{"formula": "RuFeAl2", "sg": "Fm-3m", "case": "(110) surface, 6.2 Å film", "xc": "r2SCAN", "net moment [μB/atom]": 0.7}
{"formula": "CsScGeBr₆", "sg": "P312", "xc": "PET-OMat-S (machine-learned potential)", "elastic constant C44 [GPa]": 4.30, "Poisson's ratio (Hill average)": 0.332, "longitudinal speed of sound in a polycrystal [km/s]": 2.306, "transverse speed of sound in a polycrystal [km/s]": 1.156, "elastic Debye temperature [K]": 112.4}
{"formula": "Zr₃TiWSi₃", "sg": "P6̄c2", "case": "neutral Ti_W defect, 32-atom cell", "xc": "r2SCAN", "mean outward shift of the defect site's first shell of neighbours [Å]": 0.003, "largest shift of a host atom [Å]": 0.019}
{"formula": "Sr₂IrPtSi₂", "sg": "P4̄m2", "xc": "PBEsol", "volume [Å³/atom]": 23}
{"formula": "awaruite (Ni₃Fe)", "case": "Si_Ni defect, 1 in 24", "xc": "r2SCAN", "density of states within about 0.4 eV of the Fermi level [states/eV per atom]": 0.664, "spin polarisation near the Fermi level [%]": -56.98, "net spin moment of the cell [μB]": 40.77, "largest spin moment on one atom [μB]": 3.228}
{"formula": "CaAuAl (101̄0)", "sg": "P6̄2m", "case": "18.5 Å film", "xc": "HSE06", "density of states within about 0.2 eV of the Fermi level [states/eV per atom]": 0.347}
{"formula": "Ga7P2As2Sb3", "sg": "Cm", "xc": "GW (G0W0@r2SCAN)", "theoretical widest gap near the Fermi level [eV]": 0.767, "theoretical gap between filled and empty levels [eV]": 0.767}
{"formula": "Al₂O₃", "sg": "C2/c", "lab value": "Al2O3 (R-3c): volume = 8.47 Å³/atom (diffraction)", "xc": "HSE06", "volume [Å³/atom]": 12}
{"formula": "Y₃Sc₂", "sg": "R3̄m", "xc": "r2SCAN", "lattice constant a [Å]": 3.495, "lattice constant c [Å]": 42.17, "density [g/cm³]": 3.981, "mean distance to the nearest neighbour [Å]": 3.403, "shortest distance between two atoms [Å]": 3.399}
{"formula": "HfSSe", "sg": "C2/c", "case": "two-dimensional structure, 2 layers", "xc": "HSE06+D3", "electron affinity [eV]": 4.9}
{"formula": "BaTiO₃", "sg": "C222₁", "case": "Ca_Ba defect (site 1 of 2), 1 in 6", "xc": "r2SCAN", "lattice constant a [Å]": 5.752, "lattice constant b [Å]": 9.859, "lattice constant c [Å]": 13.97, "change in volume per atom [%]": -0.869}
{"formula": "ordered In₀.₇₅Ga₀.₂₅Se₀.₅S₀.₅", "sg": "P3m1", "case": "neutral V_In defect (site 5 of 6), 48-atom cell, from the pure elements", "xc": "MS0", "remark": "doubtful: it includes the strain energy of another functional's geometry", "defect formation energy [eV]": 3.4}
{"formula": "NaBa₃RuO₆", "sg": "R3̄c", "case": "Co_Ru defect, 1 in 4", "xc": "PBEsol", "remark": "not the ground state; doubtful: the moment doesn't fit the electron count, so bands are partly filled on this k-mesh", "net spin moment of the cell [μB]": 9.952, "largest spin moment on one atom [μB]": 1.508}
{"formula": "Mg2ZrIr3", "sg": "Cmmm", "xc": "PET-OMAD-S (machine-learned potential)", "volume [Å³/atom]": 16}
{"formula": "V₂Ir₃Pt₃", "sg": "P6̄m2", "case": "Mo_V defect (site 2 of 2), 1 in 6", "xc": "PET-OMat-S (machine-learned potential)", "substitution energy [eV]": 0.7}
{"formula": "ordered ZnSi₀.₂₅Ge₀.₇₅As₂", "sg": "C2", "xc": "PBEsol", "energy of formation [eV/atom]": -0.1}
{"formula": "Pt₃Al", "sg": "P4/mbm", "case": "Be_Pt defect (site 3 of 3), 1 in 24", "xc": "PBEsol", "density of states within about 0.4 eV of the Fermi level [states/eV per atom]": 0.480}
{"formula": "rock-salt InSe", "case": "Gd_In defect, 1 in 16", "xc": "PBEsol", "lattice constant a [Å]": 5.838, "mean distance from the doped site to its 6 nearest neighbours [Å]": 2.867, "change in volume per atom [%]": 1.447}
{"formula": "ordered CdSe₀.₈Te₀.₂ (100)", "sg": "I4̄", "case": "4.9 Å film", "xc": "PBEsol", "electron affinity [eV]": 4.2}
{"formula": "CaLaPdAg", "sg": "Pm", "xc": "HSE06", "theoretical band gap [eV]": 0.0}
{"formula": "MgLaSn", "sg": "P4/nmm", "xc": "r2SCAN", "lattice constant a [Å]": 4.654, "lattice constant c [Å]": 7.890}
{"formula": "Hf₆PtSe₂", "sg": "P31m", "xc": "PBEsol", "density of states within about 0.4 eV of the Fermi level [states/eV per atom]": 0.565}
{"formula": "β-NiC₂O₄", "xc": "PBEsol", "remark": "not the ground state", "largest spin moment on one atom [μB]": 1.605}
{"formula": "defect chalcopyrite MnGa₂S₄", "case": "Sn_Ga defect (site 1 of 2), 1 in 10", "xc": "r2SCAN", "substitution energy [eV]": 1.9}